| crystal | symmetry | case | experiment | theory | remark | highest zone-center phonon frequency [cm⁻¹] |
|---|---|---|---|---|---|---|
| α-NaFeO2-type SrHfN2 | - | - | - | LDA | without LO-TO splitting | 618 |
| BaHfSb2 | #139 | - | - | PET-OMat-S (machine-learned potential) | without LO-TO splitting | 157 |
| Co3Cu3In2Bi2 | Pmm2 | - | - | PET-OMat-S (machine-learned potential) | without LO-TO splitting | 254 |
| CaS3 | #25 | - | - | PET-OMat-S (machine-learned potential) | without LO-TO splitting | 318 |
| SiGe | #187 | -1.5% biaxial strain in the (10-10) plane | Si0.5Ge0.5 (diamond-type random alloy, Fd-3m): highest zone-centre phonon 490 cm⁻¹ (film, 300 K, Raman scattering) | Tersoff (force field) | without LO-TO splitting | 522 |
| CoAl7 | P-6m2 | - | - | PET-OMat-S (machine-learned potential) | without LO-TO splitting | 349 |
| NiAs-type SnCu | - | -0.5% uniaxial strain along [0001] | - | GGA-PBEsol | without LO-TO splitting | 244 |
| PbSrHf2O6 | #99 | on the lattice of PbSrTi2O6 | - | GGA-PBE | doubtful; without LO-TO splitting | 852 |
| AlB2-type TaB2 | - | +1.5% biaxial strain in the (0001) plane | - | LAK | without LO-TO splitting | 741 |
| KZnP | P63/mmc | +2% biaxial strain in the (0001) plane | - | r²SCAN | without LO-TO splitting | 296 |
| MgZn2O3 | #156 | at 16 GPa | - | GGA-PBEsol | without LO-TO splitting | 657 |
| C | #166 | +0.5% uniaxial strain along [11-20] | unstrained C (diamond, Fd-3m): highest zone-centre phonon 1332 cm⁻¹ (single crystal, T2g, Raman) | LDA | without LO-TO splitting | 1632 |
| HfSe2 | - | sheet, +1.6% biaxial strain in its plane | - | GGA-PBE | without LO-TO splitting | 216 |
| Nb2CIn MAX phase | P63/mmc | - | - | r²SCAN | without LO-TO splitting | 625 |
| Ag3BiSe3 | R3c | - | - | PET-OMat-S+D3(BJ) (machine-learned potential) | without LO-TO splitting | 204 |
| Zn3PbTe4 | P63mc | - | - | MACE-MPA-0 (machine-learned potential) | without LO-TO splitting | 157 |
| Hg2SeTe | #156 | - | - | GGA-PBE | without LO-TO splitting | 147 |
| VWCN | #156 | - | - | SevenNet-l3i5 (machine-learned potential) | without LO-TO splitting | 748 |
| WMoS6 | #99 | - | - | PET-OMAD-S (machine-learned potential) | without LO-TO splitting | 529 |
| rhombohedral GeTe | - | +0.8% biaxial strain in the (11-20) plane | unstrained GeTe (rhombohedral, R3m): highest zone-centre phonon 122 cm⁻¹ (A1 mode, Raman) | GGA-PBEsol | without LO-TO splitting | 128 |
| CoAlNi2 | R3m | - | - | EAM (force field) | doubtful: it relaxed to a cell whose proportions differ from the given one's by over 8%; without LO-TO splitting | 314 |
| PbGe2SiO8 | #156 | - | - | MACE-MPA-0+D3(BJ) (machine-learned potential) | without LO-TO splitting | 1089 |
| InBNP | #156 | - | - | GGA-PBEsol | without LO-TO splitting | 928 |
| Ru4GeSi3 | R3 | -1% biaxial strain in the (0001) plane | - | GGA-PBEsol | without LO-TO splitting | 446 |
| Al2PAs | #6 | - | - | GFN1-xTB (tight binding) | without LO-TO splitting | 411 |
| TiSiO4 | F-43m | - | - | GGA-PBE | without LO-TO splitting | 1053 |
| ZrTaCl6 | #225 | - | - | SevenNet-0 (machine-learned potential) | without LO-TO splitting | 285 |
| Sr2ZrSnO6 | Pmm2 | - | - | rigid-ion Morse (force field) | doubtful; without LO-TO splitting | 918 |
| GeSb2SeTe3 | - | two-dimensional structure, +2% biaxial strain in its plane | - | PET-OMAD-S (machine-learned potential) | without LO-TO splitting | 172 |
| BaSrHfPbO6 | #216 | - | - | SevenNet-l3i5 (machine-learned potential) | without LO-TO splitting | 751 |
| C11b NbSi2 | I4/mmm | - | - | SevenNet-0 (machine-learned potential) | without LO-TO splitting | 261 |
| Mg2SSe | #156 | - | - | GGA-PBE | without LO-TO splitting | 365 |